First-principles data

Calculations on orthorhombic NaF (sodium fluoride) [No. 65] with r2SCAN yield a mean atomic volume of 13.6 Å3/atom. In the lab, NaF (Fm-3m) shows a volume of 12.44 Å³/atom (303 K, diffraction). With r²SCAN+rVV10, we obtain for Cs3Nb4Se12 [Cm] a mean atomic volume of 31.1 Å3/atom. With r²SCAN+rVV10, we obtain for rhombohedral HgPdF6 [No. 148] a mean atomic volume of 13.4 Å3/atom. Calculations on tetragonal CoBe2 [No. 139] with PBE yield an enthalpy of formation of -0.27 eV atom⁻¹. Calculations on rhombohedral AgInS2 (silver indium sulfide) [No. 166] with r²SCANh yield a calculated min. direct gap of 1.01 eV, a ρ_calc of 5.98 g/cm3 and an energy relative to competing phases of 52 meV per atom. In experiments on AgInS2 (chalcopyrite, I-42d), the band gap is 1.87 eV (300 K) and the density is 5 g/cm³ (low-temperature form). With HSE06, we obtain for monoclinic Zn2P2S6 (zinc phosphorus trisulfide) [No. 12] a calculated min. direct gap of 3.61 eV. With r²SCAN+rVV10, we obtain for tetragonal AgInI2 [No. 140] an enthalpy of formation of -0.39 eV atom⁻¹. Calculations on CrMoO3 [R-3] with r²SCANh yield a largest atom-resolved magnetic moment of 2.37 μB and a saturation magnetic polarisation Js of 0.00 T. With PBE, we obtain for cubic MnF2 (manganese(II) fluoride) [No. 225] a net magnetic moment μ of 0.00 Bohr magnetons per atom. Calculations on cubic CsCl4 [No. 221] with r2SCAN yield a ρ_calc of 3.20 g/cm3, an energy relative to competing phases of 228 meV per atom, an energy of cohesion of 1.97 eV atom⁻¹ and a density of states at the Fermi level of 0.27 per eV per atom. Calculations on orthorhombic CeYSc2O6 [No. 26] with r²SCAN+U yield an enthalpy of formation of -3.92 eV atom⁻¹. With HSE06, we obtain for rhombohedral TlSnI3 (thallium tin triiodide) [No. 161] a calculated band-gap energy of 1.64 eV. With PBE, we obtain for orthorhombic Ta3ReOs2Si3 [No. 46] a ρ_calc of 14.70 g/cm3, an energy relative to competing phases of 23 meV per atom, an energy of cohesion of 7.48 eV atom⁻¹ and a density of states at the Fermi level of 0.72 per eV per atom. With r²SCAN+rVV10, we obtain for monoclinic Ba2BiO3I [No. 10] a net magnetic moment μ of 0.00 Bohr magnetons per atom. Calculations on orthorhombic YNiSi3 [No. 65] with r2SCAN yield an enthalpy of formation of -0.71 eV atom⁻¹. With HSE06, we obtain for hexagonal HfI3 (hafnium triiodide) [No. 189] a net magnetic moment μ of 0.00 Bohr magnetons per atom. Calculations on hexagonal LaAuIn [No. 189] with r2SCAN yield a ρ_calc of 9.81 g/cm3, an energy relative to competing phases of -60 meV per atom, an energy of cohesion of 4.12 eV atom⁻¹ and a density of states at the Fermi level of 0.44 per eV per atom. With r2SCAN, we obtain for triclinic Na3Li2Au3O4 [No. 1] an enthalpy of formation of -1.14 eV atom⁻¹. Calculations on C15 CaAl2 [No. 227] with r2SCAN yield a mean atomic volume of 21.2 Å3/atom. Experiment gives CaAl2 (Fd-3m) a volume of 21.49 Å³/atom (diffraction). With PBEsol, we obtain for Rb2WSe4 [Pnma] (compare: mixture) a volume calculated with the PBEsol functional of 32.68 Å3/atom and a PBEsol formation enthalpy ΔHf at 0 K of -0.781 eV atom⁻¹. With r2SCAN, we obtain for tetragonal Ba2Zn3As2O2 [No. 139] a mean atomic volume of 19.2 Å3/atom. Calculations on monoclinic Sc2WO5 [No. 15] with r²SCAN+U yield a calculated min. direct gap of 1.53 eV. With r²SCAN+rVV10, we obtain for rhombohedral PbSO3 (lead sulfite) [No. 160] a ρ_calc of 6.21 g/cm3, an energy relative to competing phases of 179 meV per atom and an energy of cohesion of 4.31 eV atom⁻¹. In the lab, PbSO3 (scotlandite, monoclinic, P21/m) shows a density of 6.4 g/cm³ (calculated from X-ray cell). Calculations on hexagonal Hf6CuGa2 [No. 189] with r2SCAN yield a ρ_calc of 12.13 g/cm3, an energy relative to competing phases of 34 meV per atom, an energy of cohesion of 5.63 eV atom⁻¹ and a density of states at the Fermi level of 0.71 per eV per atom.